First-principles data

PBE predicts that rutile GeO$_2$ (No. 136) (-1.5% uniaxial strain along [001]) has a volume per atom of 9.6 Å^3/atom. When unstrained GeO2 (P42/mnm) is measured, the volume is 9.23 Å³/atom (diffraction).

PBEsol gives monoclinic TaVH (No. 8) a DOS within ~0.2 eV of E$_F$ of 0.623 states/eV per atom and a mean magnitude of the group velocity on the Fermi surface of 4.443 10⁵ m/s.

PBE+D3(BJ) predicts that trigonal BiI$_3$ (No. 147) (+3.6% biaxial strain in the (0001) plane) has an average electron effective mass of 0.68 mₑ.

PBE predicts that trigonal Ge$_2$Sn (No. 156) has a volume per atom of 28.0 Å^3/atom.

PBEsol predicts that rhombohedral K$_2$NbBiO$_6$ (No. 146) (remark: doubtful) has a hole effective mass (harmonic mean over directions) of 5.715 mₑ.

PBE predicts that tetragonal Al$_3$Ge$_2$ (No. 127) (remark: doubtful: the cell is unstable against strain in DFT) has a C$_{11}$ of 33.02 GPa, a C$_{12}$ of 146.2 GPa, a C$_{13}$ of 24.70 GPa, a C$_{33}$ of 153.8 GPa and a C$_{44}$ of 8.68 GPa.

PBEsol gives tetragonal ordered BaZr$_{0.5}$Ti$_{0.5}$O$_3$ (No. 139) (on the lattice of Sr2ZrTiO6) a lowest zone-center optical phonon frequency (negative if imaginary) of 100.2 cm⁻¹, a mean high-frequency relative permittivity of 5.668, a long-wavelength index of refraction (isotropic average) of 2.381 and a n$_e$ − n$_o$ of -0.013.

PBEsol gives monoclinic Mg$_2$N$_2$O$_7$ (No. 12) (remark: doubtful) a hole effective mass (harmonic mean over directions) of 3.111 mₑ.